Computed values

When CaOsRuO6 (P312) is calculated with DFT-PBEsol (remark: doubtful), the net magnetization is 0.00 μ_B/atom.
We ran TM on cubic Au1 Ga1 Hf1 (F-43m) (biaxial ε_∥ = +1%, (001) plane) and found that its atomic volume is 19.9 A^3/atom.
When monoclinic Al1 B1 Ga2 N3 P1 (Pm) is calculated with hybrid DFT (HSE06), the computed E_gap is 1.91 eV.
When Na2HgSiS3Te (Cm) is calculated with DFT-PBEsol (remark: without LO-TO splitting), the top zone-centre optical mode is 533 1/cm.
We ran DFT (r2SCAN) on MnAl5 (Amm2) and found that its atomic volume is 14.0 A^3/atom.
We ran DFT (r2SCAN) on tetragonal Au1 Ir1 Sr4 (P4/mmm) and found that its atomic volume is 33.8 A^3/atom.
We ran PET-OMAD-S (machine-learned potential) on BeCdSn2P4 (I-4) and found that its Hill shear modulus is 33.65 GPa, its E_Hill is 86.78 GPa, its second-order elastic constant C11 is 97.15 GPa, its second-order elastic constant C12 is 53.58 GPa, its second-order elastic constant C13 is 53.73 GPa and its second-order elastic constant C33 is 102.6 GPa.
We ran DFT (r2SCAN) on hcp gallium and found that its density of states within about 0.2 eV of the Fermi energy is 0.366 states/eV per atom and its average v_F is 16.75 10⁵ m/s.
We ran hybrid DFT (HSE06) on monoclinic La6 P1 Sb1 Se4 (C2/m) and found that its density of states within about 0.4 eV of the Fermi energy is 0.378 states/eV per atom.
We ran DFT-PBEsol on MgScPdSn (F-43m) (remark: doubtful) and found that its average v_F is 5.907 10⁵ m/s.
When trigonal Cd7 Mg1 Te8 (P3m1) is calculated with DFT-PBEsol, the ΔH_f is -0.43 eV/atom.
We ran hybrid DFT (HSE06) on orthorhombic Ga1 In3 P4 (Pmm2) and found that its atomic volume is 24.3 A^3/atom.
When tetragonal Cu1 Ir1 Rh1 W1 (I-4m2) is calculated with hybrid DFT (HSE06), the lowest optical-branch frequency at the BZ center (negative for an imaginary mode) is 131.4 1/cm.
We ran DFT-PBEsol on orthorhombic Au1 In1 Ni1 (Imma) (under uniaxial strain of +2% in the [010] direction) and found that its density of states within about 0.2 eV of the Fermi energy is 0.451 states/eV per atom, its E(ε) − E(0) is 1.553 meV per atom and its applied uniaxial stress (σ > 0 for tension) is 1.487 GPa.
We ran PBE0-1/3 on kesterite-type CZGS (biaxial ε_∥ = +3%, (110) plane) and found that its computed E_gap is 3.18 eV. As measured, unstrained Cu2ZnGeS4 (I-4) has a band gap of 2.25 eV (single crystal, spectroscopic ellipsometry at room temperature).
When Ba2YAgO4 (P4/mmm) is calculated with DD-r2SCANH, the computed E_gap is 3.94 eV.
When monoclinic Au1 Cl1 I2 Na4 (P2/m) is calculated with DFT (r2SCAN), the ΔH_f is -1.32 eV/atom.
When cubic Al1 Co2 Ga1 (Fm-3m) is calculated with hybrid DFT (HSE06), the lowest optical-branch frequency at the BZ center (negative for an imaginary mode) is 247.0 1/cm.
We ran hybrid DFT (HSE06) on tetragonal Co5 Mn1 Sb1 (P4/mmm) and found that its computed E_gap is 0.00 eV.
When trigonal Ca1 I6 Rb1 Sb1 (P312) is calculated with DFT (r2SCAN), the m_e* is 1.15 m_e.
We ran HSE12+SOC on orthorhombic Al1 Cu1 (Cmcm) (lattice parameters set to SnCu values) and found that its computed E_gap is 0.00 eV. When unstrained Al1 Cu1 (body-centered orthorhombic) is measured, the band gap is 0 eV (metallic, no gap).
We ran DFT (r2SCAN) on cubic Be3 Cd1 Se4 (P-43m) and found that its atomic volume is 19.9 A^3/atom.
When half-Heusler ZrIrAs is calculated with MACE-MPA-0 (machine-learned potential), the ΔH_f is -0.87 eV/atom.
When BeCdSeTe (Pmm2) (+1% biaxial strain in the (100) plane) is calculated with r2SCAN+D3(BJ), the computed smallest valence-to-conduction band gap at the same k-point is 1.344 eV.
When rhombohedral Cr1 N1 Y2 (R-3m) (biaxial ε_∥ = -1.5%, (0001) plane) is calculated with HSE12s, the atomic volume is 20.6 A^3/atom.
When InAl4GaN6 (Cm) is calculated with DFT (r2SCAN), the ρ_calc is 4.611 g/cm³, the average nearest-neighbor distance is 1.911 angstrom, the unit-cell edge length a is 5.520 angstrom, the cell length b is 9.571 angstrom, the lattice constant c is 5.133 angstrom and the interaxial angle β in the conventional cell is 90.05 degrees.
When hexagonal B1 Ca1 Cu1 (P-6m2) is calculated with DFT-PBEsol, the atomic volume is 15.6 A^3/atom.
We ran AM05 on tetragonal F2 Fe2 O1 Pb2 S2 (I4/mmm) (at 6 gigapascals) and found that its density of states within about 0.2 eV of the Fermi energy is 0.522 states/eV per atom, its DOS spin polarization near E_F is -41.60 % and its max. atomic spin moment m_s is 3.178 μB.
We ran DFT-PBEsol on trigonal Au2 Ca1 Ge2 Y1 (P-3m1) and found that its bulk modulus B_0 is 75 GPa.
We ran DFT (LDA) on Rh3Al5 (Fmm2) and found that its density of states within about 0.2 eV of the Fermi energy is 0.407 states/eV per atom.
We ran EAM (force field) on orthorhombic Mo5 Ti3 (Cmmm) and found that its atomic volume is 16.2 A^3/atom.
When tetragonal Al1 Cd1 Ga2 La1 (I-4m2) is calculated with DFT (LDA), the density of states within about 0.2 eV of the Fermi energy is 0.414 states/eV per atom.